- RuCoAl2 (space group P4/mmm): PBE DOS(E_F) 0.562 states/eV per atom, Fermi-surface average of v_F 3.872 10⁵ m/s
- VSSe, freestanding sheet: PBE (remark: doubtful) WF 5.75 eV
- Zr2HfBa3O9 (space group No. 65), -1% equibiaxial strain in (001): PBE ΔE vs. the undeformed cell 3.475 meV atom⁻¹, average in-plane stress (tensile positive) -3.530 GPa
- rubidium iodide (space group No. 221), with the lattice vectors of CsI: PBE VRH Poisson's ratio 0.322; vs experiment: unstrained RbI (Fm-3m): Poisson's ratio 0.303 (isotropic average of measured elastic constants)
- YAlSe3 (space group Imma): SevenNet-0 (machine-learned potential) enthalpy of formation -1.18 eV/atom
- Zn8NiCoO10 (space group No. 8): PBE+U cell length a 5.696 Å, b-axis lattice constant 3.277 Å, c-axis lattice parameter 26.51 Å, conventional unit cell angle β 90.70 degrees
- GeSiO4 (space group No. 5): PBE+D3(BJ) calculated bandgap 4.06 eV
- Bi4Mg4SrBa (space group No. 164), uniaxially strained by -1.2% along [1-100]: PBE electron effective mass m* 0.04 m0
- V5B2Si (space group No. 140), uniaxially strained by +1% along [110]: r2SCAN volume per atom 11.2 Å³/atom; vs experiment: unstrained V5B2Si (I4/mcm): volume 11.38 Å³/atom (diffraction)
- NaLiVO2 (space group Cm): PBE electronic density of states near the Fermi level (within about 0.4 eV) 0.446 states/eV per atom, largest on-site spin moment 1.782 μB
- NaBeSb (space group P63/mmc), -2.4% biaxial strain in the (0001) plane: PBEsol+D3 (remark: without LO-TO splitting) highest-frequency Γ mode without LO–TO splitting 595 cm-1
- CdZn3S2Te2 (space group Cmm2): r2SCAN enthalpy of formation -0.68 eV/atom
- In3BN4 (space group No. 36): PET-OMat-S+D3(BJ) (machine-learned potential) volume per atom 12.4 Å³/atom
- MoZrO4 (space group No. 4), uniaxially strained by +4.5% along [001]: PBEsol volume per atom 11.0 Å³/atom
- bismuth scandium oxide (space group No. 161): WC volume per atom 13.5 Å³/atom; vs experiment: BiScO3 (C2): volume 13.73 Å³/atom (diffraction)
- Al4Sb3As (space group No. 38): PBE calculated bandgap 0.42 eV